| Formula | Symmetry | Case | Functional | Remark | Result | expt. |
|---|---|---|---|---|---|---|
| BaTiO2S | P4/mmm, tetragonal | at the lattice parameters of PbTiO2S | GGA-PBEsol | - | effective mass of electrons 0.38 mₑ | - |
| aluminum indium nitride AlInN2 | Cm, monoclinic | - | GGA-PBEsol | doubtful | mean clamped-ion dielectric constant 6.188; zero-frequency electronic refractive index (directional average) 2.488 | - |
| hafnium tantalum carbide HfTaC2 | R-3m, rhombohedral | - | GGA-PBEsol | - | mean atomic volume 11.5 Å^3/atom | - |
| tantalum tungsten nitride Ta3WN4 | Imm2, orthorhombic | ε_biax = -1% in the (010) plane | r²SCAN | - | mean atomic volume 10.5 Å^3/atom | - |
| β-germanium(IV) nitride | - | starting from the P63 structure | GGA-PBE | - | calculated band gap 2.04 eV | - |
| Ca7La | P-6m2 | -1% biaxial strain in the (0001) plane | r²SCAN | - | mean atomic volume 41.9 Å^3/atom | - |
| ScAlO3 | Cm | - | GGA-PBEsol | - | effective mass of electrons 0.70 mₑ | - |
| intermetallic Tl3Al | P-6m2, hexagonal | at a pressure of 2 GPa | GGA-PBE | doubtful | density of electronic states g(E) within roughly 0.2 eV on either side of the Fermi level 0.332 states/eV per atom | - |
| InAlSb2 | F-43m | - | MACE-MPA-0+D3(BJ) (machine-learned potential) | - | ΔHf -0.05 eV atom⁻¹ | - |
| strontium hafnium titanium oxide Sr2HfTiO6 | Amm2, orthorhombic | - | WC | - | ΔHf -3.49 eV atom⁻¹ | - |
| titania-B | - | ε_biax = +0.8% in the (001) plane | AM05 | - | effective mass of electrons 2.15 mₑ | unstrained TiO2 (anatase, I41/amd): electron mass 1 m_e (single crystal) |
| calcium cadmium zinc oxide CaCd2ZnO4 | P3m1, trigonal | - | PET-OMat-S (machine-learned potential) | - | lowest Γ-point phonon frequency excluding acoustic modes (imaginary reported as negative) 40.53 cm⁻¹ | - |
| SiGe | R3m, rhombohedral | - | GGA-PBE | - | mean atomic volume 22.0 Å^3/atom | - |
| TiMo | Cmmm | at 4 GPa | GGA-PBE | - | N(EF) 1.164 states/eV per atom; mean Fermi velocity ⟨vF⟩ 4.498 10⁵ m/s | - |
| intermetallic CoAgCu2 | C2/m, monoclinic | ε_biax = +3% in the (001) plane | GGA-PBE | - | density of electronic states g(E) within roughly 0.2 eV on either side of the Fermi level 0.900 states/eV per atom; mean Fermi velocity ⟨vF⟩ 2.770 10⁵ m/s; DOS spin polarization near EF -65.04 %; largest atomic spin magnetic moment 1.618 Bohr magnetons; E_strain 9.691 meV/atom; average in-plane stress (σxx + σyy)/2 (tensile > 0) 3.920 GPa | - |
| Nb3VC2 | P3m1 | +1.2% shear strain between [0001] and [11-20] | GGA-PBE | without LO-TO splitting | highest-frequency Γ mode without LO–TO splitting 630 cm⁻¹ | - |
| Zr2Ti4NbN7 | R-3m | +0.5% biaxial strain in the (0001) plane | PET-OMAD-S (machine-learned potential) | - | mean atomic volume 10.2 Å^3/atom | - |
| intermetallic Ni3Fe | Fm-3m, cubic | - | r²SCAN | - | mean Fermi velocity ⟨vF⟩ 2.677 10⁵ m/s; largest atomic spin magnetic moment 3.072 Bohr magnetons | Ni3Fe (Cu3Au type, Pm-3m): ordered moment 2.97 μB (for Fe, ordered, neutron diffraction) |
| titanium niobium oxide TiNbO4 | R-3m, rhombohedral | - | MACE-MPA-0 (machine-learned potential) | - | ΔHf -2.69 eV atom⁻¹ | - |
| CrF3 (chromium trifluoride) | R-3c, rhombohedral | ε_biax = +1.2% in the (0001) plane | SevenNet-l3i5 (machine-learned potential) | - | mean atomic volume 12.9 Å^3/atom | - |
| yttrium scandium indium nitride YSc2InN4 | I4/mmm, tetragonal | - | optB88-vdW | - | lowest Γ-point phonon frequency excluding acoustic modes (imaginary reported as negative) 94.19 cm⁻¹ | - |
| titanium vanadium silicide TiVSi2 | Cmmm, orthorhombic | - | GGA-PBE | - | N(EF) 0.654 states/eV per atom | - |
| GaAs (gallium(III) arsenide) | - | - | PBE+D3 | - | calculated band gap 0.23 eV | band gap 1.43 eV (sphalerite, at Γ) |
| chromium zirconium nitride CrZrN2 | P4/mmm, tetragonal | - | GGA-PBE | - | mean atomic volume 10.9 Å^3/atom | - |
| wurtzite InP | P63mc | - | GW (G0W0 from PBE) | - | calculated band gap 1.41 eV | InP (P63mc): band gap 1.42 eV (nanostructure, 300 K, photoluminescence) |
| Al12As9SbP2 | Pm, monoclinic | - | GGA-PBE | - | mean atomic volume 23.5 Å^3/atom | - |
| Ca2F3Cl | R3m, rhombohedral | - | GGA-PBE | - | mean atomic volume 17.4 Å^3/atom | - |
| MoSeTe | - | two-dimensional (2D) nanosheet | HSE | doubtful | electron affinity χ 3.38 eV | - |
| HfZrO4 (HZO) | P-4m2, tetragonal | at the lattice parameters of HfTiO4 | LDA+U | - | calculated band gap 4.17 eV | - |
| Ge2SSe | P4/mmm, tetragonal | - | PET-OMat-S (machine-learned potential) | without LO-TO splitting | highest-frequency Γ mode without LO–TO splitting 136 cm⁻¹ | - |
| YVGe3 | Cmmm | - | GGA-PBE | - | mean atomic volume 19.9 Å^3/atom | - |
| WC-type tungsten mononitride | - | +1% [1-100] uniaxial strain, lateral dimensions fixed | GGA-PBEsol | without LO-TO splitting | highest-frequency Γ mode without LO–TO splitting 478 cm⁻¹ | - |